crystal  symmetry  case  method  calculated band gap [eV]  experiment
rock-salt lead telluride  -  +2.25% biaxial (001) strain at constant perpendicular cell length  GGA-PBE  0.84  unstrained PbTe (cubic, Fm-3m): band gap = 0.31 eV (298 K)
AlTiCN  R3m  -  LDA (VWN)  0.00  -
zinc-blende ZnSe  F-43m  at 0.5 GPa  GW (G0W0@PBE)  2.42  ZnSe (F-43m) at ambient pressure: band gap = 2.58 eV (298 K)
BaAlGe  I41md  -  GGA-PBEsol  0.00  BaAlGe (P-6m2): band gap = 0 eV (a metal, no gap)
RhPtCu$_{2}$  P4/mmm  -  r²SCAN  0.00  -
gallium arsenide  -  ε$_{biax}$ = -3% in the (001) plane  HSE  1.55  unstrained GaAs (cubic, F-43m): band gap = 1.42 eV (direct)
CdS  P63mc  -  HSE06@PBE  2.08  CdS (cubic, F-43m): band gap = 2.5 eV (298 K)
β-Mg3As2  P-3m1  -  GGA-PBE  0.87  Mg3As2 (cubic, Ia-3): band gap = 2.6 eV